Calculated properties

* WTiC2(11-20) slab (#187), 5.4 Å film: DFT (PBEsol) surface energy 2.42 J/m2
* SrPbCl4(11-20) slab (#166), 5.0 Å film: PBE0@PBE electron affinity 2.28 eV
* NiAs-type magnesium telluride: DFT-LDA volume 25.1 Å³/atom [experimental value: MgTe (P63mc): volume 32.42 Å³/atom (diffraction)]
* HfTiO4 (I-4m2), (100) surface, 5.9 Å film: DFT (PBE) ionization potential 6.63 eV
* NiBi2TiS6 (#146), Ge at the Bi position (site 2 of 2), 1 in 8: r2SCAN meta-GGA (remark: not the ground state) net spin moment of the cell 9 μB, largest spin moment on one atom 1.344 μB
* indium monotelluride (InTe) (#194): PBE+D3(BJ) volume 35.4 Å³/atom [experimental value: InTe (Fm-3m): volume 29.22 Å³/atom (diffraction)]
* CdCuF4 (#140): PBE+U largest spin moment on one atom 0.769 μB
* LaRu4P12 (#204), Co at the Ru position, 1 in 8: r2SCAN meta-GGA density of states within about 0.4 eV of the Fermi level 0.170 states/eV per atom
* KO3Br, (11-20) film, about 12 Å thick, with S for the outermost O: PBEsol+D3 electron affinity 3.12 eV
* Mo2V2Se3Te5 (Pm), sheet, 1 layer: PBE+D3(BJ) density of states within about 0.2 eV of the Fermi level 0.498 states/eV per atom
* PtNiCu2(010) slab (#8), 5.3 Å film: BLYP work function 4.15 eV
* TiTaAl4(100) slab (#10), 6.0 Å film: DFT (PBE) work function 4.18 eV